Simulation summary

SrCaNi2Sn2Ge4 [Aem2], 2 + 2 superlattice by PET-OMat-S (machine-learned potential) -> average volume per atom 21.0 Å³/atom
monoclinic Mg3ZnSe2S2 [No. 6], (2+2) SL by vdW-DF2 -> average volume per atom 25.1 Å³/atom
trigonal Ag2AlGaO4 [No. 164], (3+3) SL by GGA-PBEsol -> average volume per atom 11.4 Å³/atom
orthorhombic Ba2CuO3 [No. 71] by HSE -> average volume per atom 17.0 Å³/atom
orthorhombic MgAu3 [No. 59] by EAM (force field) -> average volume per atom 17.9 Å³/atom [expt.: MgAu3 (Cmcm): volume 16.92 Å³/atom (diffraction)]
orthorhombic Ta4ReWCr2 [No. 25] by r²SCAN -> average volume per atom 15.6 Å³/atom
tetragonal Pd2AlGa [No. 123], (2+2) SL by GGA-PBEsol -> average volume per atom 14.2 Å³/atom
orthorhombic HfZrNi4Si4 [No. 65], (1+1) SL by optPBE-vdW -> average volume per atom 13.9 Å³/atom
Ba2PtCuSb2 [P-6m2] by GGA-PBEsol -> average volume per atom 28.6 Å³/atom
Ag [Im-3m] by r²SCAN (remark: doubtful) -> average volume per atom 17.5 Å³/atom [expt.: Ag (Fm-3m): volume 16.87 Å³/atom (diffraction)]
monoclinic TiGeO4 [No. 4], (2+2) SL by GGA-PBEsol -> average volume per atom 18.6 Å³/atom
orthorhombic BaLiCuO2 [No. 74], (1+1) SL by rigid-ion Morse (force field) (remark: doubtful: it relaxed to a cell whose proportions differ from the given one's by over 8%) -> average volume per atom 16.2 Å³/atom